DD-r²SCANH gives MnCl2Br2 in P-1 a theoretical largest Eg near the Fermi energy of 1.141 eV, a theoretical energy gap between occupied and unoccupied states of 1.141 eV and a largest single-site spin moment (m_max) of 3.332 μ_B.
HSE06 gives neutral Te_Pb (next to 3 S and 3 Te) in CdPb4STe4 in C2/m (30-atom cell) a theoretical largest Eg near the Fermi energy of 0.797 eV and a theoretical energy gap between occupied and unoccupied states of 0.797 eV.
RS-DDH gives Ti_Al (next to 1 Cl) in Al2Te2ClI in Cm (1 in 12) a theoretical largest Eg near the Fermi energy of 3.070 eV, a theoretical energy gap between occupied and unoccupied states of 3.070 eV, a total spin magnetic moment of the cell of 1 μ_B and a largest single-site spin moment (m_max) of 0.846 μ_B.
r²SCAN0 predicts that neutral V_O (next to 2 Sb) in pyrochlore Ca2Sb2O7 (44-atom cell) has a theoretical largest Eg near the Fermi energy of 2.728 eV and a theoretical energy gap between occupied and unoccupied states of 2.728 eV. Experimentally, Ca2Sb2O7 (Imma) has an optical gap of 4.5 eV (from a Tauc plot, at an unstated temperature, by diffuse reflectance, on a powder).
HSE06 gives Se substituting for Sn in CaSnO3 in R-3 (1 in 6) a theoretical largest Eg near the Fermi energy of 3.636 eV and a theoretical energy gap between occupied and unoccupied states of 3.636 eV. As measured, undoped CaSnO3 (R-3) has a band gap of 4.4 eV (powder, optical absorption).
HSE06 gives neutral V_Nb (6-fold site) in Nb2LuLaO8 in P2 (24-atom cell) a theoretical largest Eg near the Fermi energy of 1.879 eV, a theoretical energy gap between occupied and unoccupied states of 0.000 eV, a total spin magnetic moment of the cell of 5 μ_B and a largest single-site spin moment (m_max) of 1.188 μ_B.
HSE06 gives Zn2Mg2Se3Te in Cm a theoretical largest Eg near the Fermi energy of 2.437 eV and a theoretical energy gap between occupied and unoccupied states of 2.437 eV.
HSE06 gives neutral V_As in PtK2As2 in C2/c (30-atom cell) a theoretical largest Eg near the Fermi energy of 0.267 eV and a theoretical energy gap between occupied and unoccupied states of 0.000 eV.